r2SCAN gives ScAlO3 (scandium aluminate) (space group R-3c, #167) a mean atomic volume of 9.4 Å^3/atom. In the lab, ScAlO3 (Pnma) shows a volume of 9.30 Å³/atom (293 K, diffraction). r2SCAN predicts that RhCu2Al3 (space group Cmmm, #65) has a mean atomic volume of 13.0 Å^3/atom. LAK gives AuCu (space group Pm-3m, #221) a mean atomic volume of 15.7 Å^3/atom. In experiments on AuCu (P4/mmm), the volume is 14.39 Å³/atom (diffraction). r²SCAN+D3(BJ) predicts that SrLuAgSe3 (space group Cmcm) has a mean atomic volume of 24.5 Å^3/atom. PBEsol gives Sn3Ge4C (space group P3m1, #156) (+2% uniaxial strain along [0001]) a mean atomic volume of 24.1 Å^3/atom. LDA gives RbKZnSn (space group P21/m) a mean atomic volume of 34.0 Å^3/atom. LDA gives Ga4GeSb2Te (space group I-42m, #121) a mean atomic volume of 26.7 Å^3/atom. PBEsol gives Pt2Pd3 (space group I4/mmm, #139) (+1% biaxial strain in the (110) plane) a mean atomic volume of 14.8 Å^3/atom. HSE06 predicts that LuTiN2 (space group R-3m, #166) has a mean atomic volume of 11.1 Å^3/atom. MACE-MPA-0 (machine-learned potential) predicts that TiV5 (space group C2/m, #12) has a mean atomic volume of 13.9 Å^3/atom. r2SCAN gives NbNi6Ga (space group P-6m2, #187) a mean atomic volume of 11.6 Å^3/atom. r²SCAN+rVV10 predicts that Mg2YCu2 (space group I4/mmm) has a mean atomic volume of 19.3 Å^3/atom. MACE-MPA-0 (machine-learned potential) gives ScNi2B2 (space group C2/c, #15) a mean atomic volume of 11.0 Å^3/atom. SevenNet-l3i5 (machine-learned potential) gives δ′-niobium nitride (-1.6% uniaxial strain along [0001]) a mean atomic volume of 10.9 Å^3/atom. As measured, unstrained NbN (P63/mmc) has a volume of 10.55 Å³/atom (diffraction). HSE06 gives YHfN2 (space group R-3m, #166) a mean atomic volume of 12.8 Å^3/atom. LDA gives tetragonal silicon disulfide (+0.8% biaxial strain in the (110) plane) a mean atomic volume of 20.6 Å^3/atom. In the lab, unstrained SiS2 (I-42d) shows a volume of 21.34 Å³/atom (diffraction).